Simulation summary

Calculations on Mg1 Mn1 Pt2 in Pmmm (at a pressure of 4.5 GPa) with HSE12 yield a net magnetization of 0.0 μB/atom. With DFT (r2SCAN), we obtain for Co1 Ga1 La2 O6 in R-3 (lattice parameters set to La2InGaO6 values) a net magnetization of 0.4 μB/atom. With vdW-DF2, we obtain for AgFe2IO6 in R3 a net magnetization of 0.0 μB/atom. Calculations on Cu2FeSiSe4 in Fmm2 with WC yield a net magnetization of 0.0 μB/atom. With hybrid DFT (HSE06), we obtain for Mn1 Pd5 in Cmmm a net magnetization of 1.0 μB/atom. With LDA+SOC, we obtain for V6ZnAu in Pm-3 a net magnetization of 0.2 μB/atom. With DFT (r2SCAN), we obtain for LiSrCuF6 in P312 (+2.25% uniaxial strain along [1-100], other dimensions held) a net magnetization of 0.2 μB/atom. Calculations on Cs1 Nd1 S2 in P6_3/mmc (at a pressure of 3 GPa) with SOGGA yield a net magnetization of 0.8 μB/atom. Calculations on F6 Fe1 La1 in Fm-3m (-0.8% equibiaxial strain in (110)) with SCAN yield a net magnetization of 0.6 μB/atom. With DFT (PBEsol), we obtain for Cr1 Rb1 S2 in R3m (-1% equibiaxial strain in (10-10)) a net magnetization of 0.8 μB/atom. Calculations on F6 Mo1 Sr1 in I4/m (-1% uniaxial deformation along [110]) with hybrid DFT (HSE06) yield a net magnetization of 0.2 μB/atom. With PBEsol+SOC, we obtain for Ag1 Au2 Co1 In2 in P-4m2 (remark: not the ground state) a net magnetization of 0.3 μB/atom. Calculations on F4 Fe1 Li1 in Cmmm with hybrid DFT (HSE06) yield a net magnetization of 0.0 μB/atom. With PBEsol+SOC, we obtain for hexagonal Mn3Ge in P63/mmc (-2.25% uniaxial strain along [0001]) a net magnetization of 2.2 μB/atom. In experiments on unstrained Mn3Ge (D0_22, I4/mmm), the saturation moment per atom is 0.23 μB (298 K, composition Mn3.4Ge). With TM, we obtain for NbNiCo4 in F-43m (on the lattice of NbRhCo4) a net magnetization of 0.9 μB/atom. With LDA (VWN), we obtain for Cu3Au-type MnNi3 a net magnetization of 1.1 μB/atom. Measurements on it find a saturation moment per atom of 1.1 μB (Cu3Au type, 0 K, ordered state). Calculations on Cu2 O4 Si1 in I-42d ((001) in-plane biaxial strain of +1.6%, no out-of-plane cell relaxation) with HSE03 yield a net magnetization of 0.3 μB/atom. With DFT (PBEsol), we obtain for Co2CuAl in I4/mmm a net magnetization of 0.5 μB/atom. Calculations on Al1 Cu2 V1 in Fm-3m with rSCAN yield a net magnetization of 0.5 μB/atom. With DFT (PBEsol), we obtain for Cu1 In2 O4 in P4/ncc (remark: not the ground state) a net magnetization of 0.1 μB/atom. With HISS, we obtain for Co2 Sc1 Sn1 in Fm-3m a net magnetization of 0.8 μB/atom. As measured, it has a saturation moment per atom of 0.255 μB (at 4.2 or 5 K). With SCAN+rVV10, we obtain for Co1 Ni4 Pd1 in P3m1 (+2.4% uniaxial deformation along [11-20]) a net magnetization of 0.9 μB/atom. With r2SCAN+rVV10, we obtain for VHgBr4 in C2/m (remark: not the ground state) a net magnetization of 0.5 μB/atom. Calculations on L10 NiFe (+1.5% uniaxial deformation along [100]) with optPBE-vdW yield a net magnetization of 1.6 μB/atom. Experiment gives unstrained Fe0.5Ni0.5 (alloy, Fm-3m) a saturation moment per atom of 1.65 μB (magnetisation).